1. K2ReF4Cl2 [P4/mmm]: DFT-LDA (remark: doubtful) volume 17.5 Å³ per atom
2. Au$_2$CdInSn [No. 187]: DFT (PBEsol) volume 22.5 Å³ per atom
3. Ba$_2$MnCrO$_6$ [No. 123]: DFT (PBEsol) (remark: not the ground state) density of states within about 0.2 eV of the Fermi level 0.433 states/eV per atom, spin polarisation near the Fermi level 94.05 %, largest spin moment on one atom 2.898 μB
4. In$_3$GaN$_4$ [No. 6], -1% equibiaxial strain in (010): PET-MAD-S 1.6+D3(BJ) (machine-learned potential) energy relative to the unstrained cell 2.412 meV/atom, mean in-plane stress, positive in tension -2.654 GPa
5. BaCuO2 [Cmcm]: DFT (PBE) density of states within about 0.2 eV of the Fermi level 0.183 states/eV per atom
6. gamma′-TiNi$_3$: DFT (PBEsol) lattice constant a 3.561 Å, density 8.238 g/cm³, mean distance to the nearest neighbour 2.518 Å
7. Na$_2$MnGeS$_4$ [No. 121], -1.2% equibiaxial strain in (110): DFT (PBEsol) largest spin moment on one atom 4.048 μB, energy relative to the unstrained cell 1.690 meV/atom, mean in-plane stress, positive in tension -0.988 GPa
8. Hf$_2$ZrO$_6$ [No. 164], P = 10 GPa: DFT (r2SCAN) change in volume -3.377 %
9. ScAl5N6 [P3m1]: PET-MAD-S 1.6 (machine-learned potential) bulk modulus 184 GPa
10. BaSr2Hf3O9 [P-3m1]: DFT (PBEsol) lowest optical phonon at the zone centre (negative if imaginary) -125.8 cm⁻¹
11. Si$_2$GeO$_6$ [No. 21]: DFT (PBE) longest distance from Si to its first shell of neighbours 1.627 Å
12. W$_2$S$_3$Se [No. 11]: GFN1-xTB (tight binding) energy relative to the Pmm2 order 5.083 meV/atom
13. ScB$_3$N$_4$ [No. 44]: r2SCAN+D3(BJ) volume 10.5 Å³ per atom
14. Sr$_2$TiSnO$_6$ [No. 87]: DFT (r2SCAN) calculated smallest direct gap 3.312 eV
15. cubic BAs [F-43m]: DFT (PBE) calculated band gap 1.20 eV [measured: band gap = 1.82 eV (cubic (zinc blende), single crystal, 300 K, UV-visible absorption)]
16. TaNbTe$_8$ [No. 89]: MACE-MPA-0 (machine-learned potential) elastic constant C44 22.91 GPa